According to rev-vdW-DF2, the Ge3IrLa(100) surface in I4mm, no. 107 (11.2 Å film) has a density of states within about 0.2 eV of the Fermi level of 0.362 states/eV per atom.
At the PBEsol level, the (11-20) surface of Hg3STe2 in P3m1 (6.7 Å film) shows a mean distance to the nearest neighbour of 2.643 Å, a distance between the film's outermost nuclei of 5.068 Å and a shortest distance between two atoms of 2.479 Å.
At the LDA level, the Sb(S) defect (site 1 of 4) in Ga3InS4 in P3m1, no. 156 (1 in 16) (remark: doubtful: the moment doesn't fit the electron count, so bands are partly filled on this k-mesh) shows a calculated widest gap near the Fermi level of 0.265 eV and a calculated gap between filled and empty levels of 0.000 eV.
At the BLYP level, BaGeMg in P4/nmm, no. 129 shows a density of states within about 0.2 eV of the Fermi level of 0.108 states/eV per atom.
At the PBEsol+D3(BJ) level, the CGe2Si2Sn(010) surface in Imm2, no. 44 (3.9 Å film) (remark: doubtful: the k-mesh, or the interpolation on it, may be too coarse) shows a density of states within about 0.2 eV of the Fermi level of 0.400 states/eV per atom.
According to vdW-DF-cx, an atomically thin sheet of molybdite (MoO3) (1 layer) has a hole mass (harmonic mean over directions) of 1.192 m_e.
According to r2SCAN, D03 Fe3Ni has a bulk modulus of 185 GPa.
At the revPBE level, MoO2S2W in Cmmm, no. 65 shows a calculated band gap of 0.00 eV.
Experimentally, Cl3Y2 (C2/m) has an optical gap of 1.14 eV (at room temperature, from optical reflectance, on a pressed powder). At the PBE level, the Cl3Y2(010) surface in C2/m, no. 12 (3.8 Å film) shows a calculated smallest direct gap of 0.180 eV.
At the PBE level, Mo substituting for W in Na2WO4 in Fd-3m (1 in 4) shows a lattice constant a of 9.241 Å, a mean distance from the doped site to its 4 nearest neighbours of 1.787 Å and a change in volume per atom of -0.260 %.
According to BLYP, rhombohedral Bi (remark: doubtful) has a density of states within about 0.2 eV of the Fermi level of 0.065 states/eV per atom.
Experiment gives BaS (cubic, Fm-3m) an electron affinity of 0.84 eV (800 K). According to HSE06@PBE, the rock salt BaS(001) surface in Fm-3m, no. 225 (9.6 Å film) has an electron affinity of 1.79 eV.
According to LDA, the (111) surface of Be3Mn in Pm-3m (7.4 Å film) (remark: doubtful: it includes the strain energy of another functional's geometry) has a surface energy of 2.78 J/m².
According to r2SCAN+D3(BJ), the P(O) defect (4-fold site) in hexagonal La2O3 in P-3m1, no. 164 (1 in 18) has a net spin moment of the cell of 1 μB and a largest spin moment on one atom of 0.451 μB.
According to PBE, the V(Pd)× defect (site 1 of 2) in PdSSe in P21/c, no. 14 (24-atom cell, from the pure elements) (remark: doubtful: it includes the strain energy of another functional's geometry) has a formation energy of 1.28 eV.
At the PBE level, the (100) surface of TiNiGe2 in Pmn21 (7.7 Å film) shows a density of states within about 0.2 eV of the Fermi level of 0.595 states/eV per atom.
At the PBEsol+D3(BJ) level, the V(O)× defect (site 2 of 8) in GeO8Si3 in P1, no. 1 (24-atom cell, from the pure elements) (remark: doubtful: it includes the strain energy of another functional's geometry) shows a formation energy of 4.28 eV.
At the PET-OMat-S (machine-learned potential) level, CSSiZn in R3m, no. 160 shows a volume of 14.2 Å³ per atom.
At the PBEsol level, AgCu2Ni in P21/m, no. 11 shows a volume of 12.5 Å³ per atom.
According to PBEsol, C5Hf3Nb2 in R-3m, no. 166 has a formation energy of -0.87 eV per atom.
At the PBEsol level, the Bi(S) defect in Hg4S3Se in P-43m, no. 215 (1 in 12) shows a lattice constant a of 5.999 Å, a mean distance from the doped site to its 4 nearest neighbours of 2.780 Å and a change in volume per atom of 2.349 %.
According to PBE, the Ga(i)× defect in AlAs6Ga2In3 in P3m1, no. 156 (36-atom cell, from the pure elements) (remark: doubtful: it includes the strain energy of another functional's geometry) has a formation energy of 2.38 eV.
According to PET-OMat-S (machine-learned potential), the AsCoPd(010) surface in Pnma, no. 62 (7.4 Å film) has a surface energy of 1.30 J/m².
According to PBEsol, the Hg(Al) defect in AlO4ScZn in R3m, no. 160 (1 in 4) (remark: doubtful: the moment doesn't fit the electron count, so bands are partly filled on this k-mesh) has a net spin moment of the cell of 0.861 μB and a largest spin moment on one atom of 0.177 μB.
According to PBEsol, the V(In)× defect in InLiO in P4/mmm, no. 123 (24-atom cell) has a mean outward shift of the defect site's first shell of neighbours of 0.266 Å and a largest shift of a host atom of 0.468 Å.
According to MACE-MPA-0 (machine-learned potential), HfO7SiY2 in Cm, no. 8 has a volume of 14.9 Å³ per atom.
At the PET-MAD-S 1.6 (machine-learned potential) level, Cd2SSe in P3m1, no. 156 shows a volume of 27.0 Å³ per atom.
At the MACE-MPA-0 (machine-learned potential) level, Fe2Mn in P-3m1, no. 164 shows a formation energy of 0.05 eV per atom.
At the PBEsol level, Mg3S4Zn in Cmmm, no. 65 (remark: doubtful) shows a hole mass (harmonic mean over directions) of 0.720 m_e.
According to r2SCAN+rVV10, the (11-20) surface of Cs2TiCl3Br3 in R3m (3.7 Å film) has an electron affinity of 4.49 eV.
At the r2SCAN level, the AlBN2(010) surface in Cm, no. 8 (5.3 Å film) shows an electron affinity of 2.78 eV.
At the SevenNet-0 (machine-learned potential) level, Hf2PtNiGe2 in R3m shows a bulk modulus of 140 GPa.